Calculated properties

Al2PSb (space group P3m1) by PET-OMAD-S (machine-learned potential) → second-order elastic constant C44 26.03 GPa, Poisson's ratio (Voigt–Reuss–Hill average) 0.294, estimated Vickers hardness (empirical correlation) 4.494 GPa, vL (polycrystal) 5.391 km/s, polycrystalline transverse sound velocity 2.913 km/s, Debye temperature (elastic) 333.4 K
AlPtTi2 (space group No. 139) by EAM (force field) (remark: doubtful: it relaxed to a cell whose proportions differ from the given one's by over 8%) → second-order elastic constant C44 47.19 GPa, Poisson's ratio (Voigt–Reuss–Hill average) 0.385, vL (polycrystal) 4.524 km/s, polycrystalline transverse sound velocity 1.958 km/s, Debye temperature (elastic) 258.6 K
Ta2WCN2 (space group P3m1) by SevenNet-0 (machine-learned potential) → second-order elastic constant C44 80.76 GPa, Poisson's ratio (Voigt–Reuss–Hill average) 0.309, vL (polycrystal) 5.194 km/s, polycrystalline transverse sound velocity 2.729 km/s, Debye temperature (elastic) 408.9 K
fcc Ir (space group Fm-3m) by r²SCAN → second-order elastic constant C44 280.4 GPa, orientationally averaged unscreened plasma frequency 10.79 eV, orientationally averaged ρλ figure of merit 3.729 10⁻¹⁶ Ω m², Poisson's ratio (Voigt–Reuss–Hill average) 0.235, vL (polycrystal) 5.588 km/s, polycrystalline transverse sound velocity 3.289 km/s [observed: C44 256 GPa (single crystal, 300 K), Poisson's ratio 0.26, longitudinal speed of sound 5380 m/s (fcc, 293 K), transverse speed of sound 3050 m/s (fcc); Ir (Fm-3m): product of resistivity and mean free path 3.8 10⁻¹⁶ Ω m² (film, 295 K, by Fuchs' model, Fuchs-Sondheimer fit of resistivity against thickness)]
BGaPSb (space group No. 156) by PET-OMAD-S (machine-learned potential) → second-order elastic constant C44 46.92 GPa, Poisson's ratio (Voigt–Reuss–Hill average) 0.232, estimated Vickers hardness (empirical correlation) 8.583 GPa, vL (polycrystal) 5.637 km/s, polycrystalline transverse sound velocity 3.330 km/s, Debye temperature (elastic) 412.4 K
LiAg2Al (space group Fm-3m) by PBEsol → second-order elastic constant C44 63.59 GPa, Poisson's ratio (Voigt–Reuss–Hill average) 0.311, vL (polycrystal) 4.483 km/s, polycrystalline transverse sound velocity 2.349 km/s, Debye temperature (elastic) 316.1 K
Al3BN2P2 (space group P-4m2), +1.6% uniaxial strain along [001] by PBEsol → second-order elastic constant C44 120.5 GPa, energy relative to the unstrained structure 1.412 meV per atom, longitudinal stress in uniaxial tension (+) or compression (−) 2.275 GPa, Poisson's ratio (Voigt–Reuss–Hill average) 0.241, vL (polycrystal) 9.671 km/s, polycrystalline transverse sound velocity 5.650 km/s
rock-salt TaC (space group Fm-3m) by PBEsol → second-order elastic constant C44 183.0 GPa, Poisson's ratio (Voigt–Reuss–Hill average) 0.228, vL (polycrystal) 6.685 km/s, polycrystalline transverse sound velocity 3.970 km/s, Debye temperature (elastic) 589.7 K [observed: C44 153 GPa (B1, single crystal, ultrasonics), Poisson's ratio 0.24 (298 K), Debye temperature 489 K (calorimetric, computed per mole of metal atoms only, low-temperature specific heat)]